- La2AlSi (space group P21/m), (100) surface, 17.5 Å film: PBEsol calculated VBM–CBM gap 0.00 eV
- HfAuIn (space group I4/mmm, #139), (110) slab, 4.8-Å-thick slab: HSE12 calculated VBM–CBM gap 0.00 eV
- MgSc₃Ir₂ (space group P4/mmm, #123), (110) slab, 8.8-Å-thick slab: HSE06 calculated VBM–CBM gap 0.00 eV
- Y₂RuF₂ (space group I4/mmm, #139), (100) slab, 12.2-Å-thick slab: r2SCAN calculated VBM–CBM gap 0.00 eV
- Hf₆HgBiPb (space group P-6, #174): HISS calculated VBM–CBM gap 0.00 eV
- La₃Cu₂Sn₂ (space group Immm, #71), (100) slab, 10.9-Å-thick slab: r2SCAN+D3(BJ)-ATM calculated VBM–CBM gap 0.00 eV
- SmNi2B2C (space group I4/mmm), (100) surface, 7.2 Å film: HSE06 calculated VBM–CBM gap 0.00 eV
- MnFeSi (space group P-62m, #189), (10-10) slab, 5.5-Å-thick slab: HSEsol calculated VBM–CBM gap 0.00 eV
- AgZn₂GaSe₄ (space group Fmm2, #42): PBEsol calculated VBM–CBM gap 0.69 eV
- Ti₄WGe₃ (space group I4/mcm, #140), (101) slab, 6.8-Å-thick slab: r2SCAN+SOC calculated VBM–CBM gap 0.00 eV
- ZrTiNi₂Ge₂ (space group R3m, #160), (11-20) slab, 8.1-Å-thick slab: r2SCAN (remark: doubtful: the gap is so narrow that the bands may be crossed or inverted) calculated VBM–CBM gap 0.13 eV
- MoRu6 (space group C2/m), (100) surface, 8.4 Å film: HSE06 calculated VBM–CBM gap 0.00 eV
- Sc₄CoNi₃ (space group P4/mmm, #123): HSE06 calculated VBM–CBM gap 0.00 eV
- K3VO4 (space group I-42m), (100) surface, 13.9 Å film: BLYP calculated VBM–CBM gap 2.95 eV
- silicon monotelluride (space group Cmc2₁, #36), nanosheet, 2-layer: r2SCAN+D3(BJ) calculated VBM–CBM gap 0.79 eV [experiment: bulk SiTe (amorphous): optical gap 1.24 eV (mobility edge to mobility edge transition, pump-probe reflectivity)]
- Ba₂PtCuZn₆ (space group R-3m, #166), (11-20) slab, 9.9-Å-thick slab: r2SCAN-L calculated VBM–CBM gap 0.00 eV
- α-NiS (space group P63/mmc), (10-10) surface, 5.9 Å film: r2SCAN calculated VBM–CBM gap 0.00 eV [experiment: bulk NiS (hexagonal NiAs-type, low-temperature phase, P63/mmc): band gap 0.15 eV (single crystal, optical reflectivity)]
- Tl2ZrBr6, (001) film, about 12 Å thick (on the ordered crystal's own axes), with I for the outermost Br: HSE06 calculated VBM–CBM gap 3.30 eV
- TlHF₂, (100) surface slab, film thickness ~9 Å, plane indexed on the ordered lattice: HSE06 calculated VBM–CBM gap 4.63 eV
- Ba₃RuFe₂O₉ (space group P-3m1, #164): HSEsol calculated VBM–CBM gap 0.00 eV
- Ni2GaS3 (space group Cc), (010) surface, 10.8 Å film: HSE06 calculated VBM–CBM gap 0.00 eV
- Ga₄AlBN₄BiSb (space group Cm, #8): HSE06 calculated VBM–CBM gap 0.00 eV
- Ni2AgAl3 (space group P3m1), (11-20) surface, 6.9 Å film: LDA calculated VBM–CBM gap 0.00 eV
- MnCoPt₂Ni₂ (space group P2/m, #10), (001) slab, 12.7-Å-thick slab: BEEF-vdW calculated VBM–CBM gap 0.00 eV
- Fe₅Ag₄Ni (space group Pmmm, #47): HISS calculated VBM–CBM gap 0.00 eV
- CoNiCu₂ (space group R3m, #160), (11-20) slab, 6.2-Å-thick slab: r2SCAN calculated VBM–CBM gap 0.00 eV
- AgHgSI (space group P2₁2₁2₁, #19), (010) slab, 7.6-Å-thick slab: HSE06 calculated VBM–CBM gap 2.86 eV
- Mo₅Ir₄Ni (space group P4/mmm, #123): HISS calculated VBM–CBM gap 0.00 eV
- Hf5In (space group P-62m), (10-10) surface, 4.7 Å film: PBEsol calculated VBM–CBM gap 0.00 eV
- Ta₂VFe (space group Fm-3m, #225): HISS calculated VBM–CBM gap 0.00 eV
- Zn₇S₃Te₄ (space group Imm2, #44): PBEsol calculated VBM–CBM gap 0.60 eV
- YAl (space group Cmcm, #63), (001) slab, 8.8-Å-thick slab: PBEsol calculated VBM–CBM gap 0.00 eV